| Compound | Symmetry | Case | Functional | Remark | Result | expt. |
|---|---|---|---|---|---|---|
| Ga₂TeSe | - | Ga_Se⁰ in a sheet, vs. pure elements, 36 atoms/cell | DFT-PBE | - | energy of formation 2.6 eV | - |
| B20 RuSi | - | Si_Ru⁰, 32-atom host supercell | DFT-r2SCAN | doubtful | cell spin magnetic moment 0.004 μB | - |
| CdTe | - | - | PET-MAD-S 1.6 (machine-learned potential) | - | average volume per atom 35 Å³ per atom | volume = 34.01 Å³/atom (diffraction) |
| TaMo4 | I4/m | Zr substituting for Ta, 1 in 5 | DFT (LDA) | - | cell parameter a 7.040 Å; lattice constant c 3.148 Å; mean dopant–neighbour distance over the 8 closest atoms 2.767 Å; relative change in volume per atom 0.653 % | - |
| cubic Ge₇C | P4̄3m | - | PET-OMat-S (machine-learned potential) | - | Voigt–Reuss–Hill shear modulus 43.38 GPa; Young's modulus E in the Hill approximation 107.9 GPa; Γ-point frequency of the computational cell's topmost phonon branch 494.7 cm-1; ΔH_mix from the Fd3̄m end members C and Ge 292.9 meV per atom; Poisson's ratio (Hill) 0.244; estimated Vickers hardness (empirical correlation) 6.550 GPa | - |
| FeCo₂ | - | (0001) thin film, around 12 Å thick, {111} surface in the parent cubic setting | rSCAN | - | E_vac − EF 5.1 eV | - |
| monoclinic Cd₁₂Se₉TeS₂ | Cm | - | DFT-PBEsol | - | calculated band gap 0.7 eV | - |
| cubic Mg₃NiO₄ | Pm3̄m | - | DFT (LDA) | not the ground state; doubtful: it includes the strain energy of another functional's geometry | alloy formation enthalpy from the Fm3̄m parent compounds MgO and NiO -24.34 meV per atom | - |
| tetragonal NaMnAs | P4/nmm | Va_As⁰, vs. pure elements, 24 atoms/cell | MACE-MPA-0 (machine-learned potential) | - | energy of formation 2.9 eV | - |
| monoclinic CuInSeS(010) surface | Cc | d_slab = 8.0 Å | DFT-r2SCAN | - | ⟨dNN⟩ 2.340 Å; slab thickness between the outermost nuclei 6.372 Å; minimum nearest-neighbour distance 2.201 Å | - |
| rhombohedral RuNi | R3̄m | - | vdW-DF-cx | - | DOS within ~0.4 eV of EF 1.456 states/eV per atom | - |
| Si4C3Ge | I-42m | - | DFT-PBE | - | cell parameter a 4.692 Å; lattice constant c 9.263 Å | - |